DFT results

LAK run on demicheleite-(I) (bismuth sulfoiodide) (space group Pnma) finished: ΔE_f = -0.44 eV/atom [observed: formation enthalpy -121.2 kJ/mol, or -0.4187 eV/atom (powder, 298 K, EMF with an ionic-liquid electrolyte)]
PBE0 run on tetragonal bismuth oxyiodide finished: ΔE_f = -0.95 eV/atom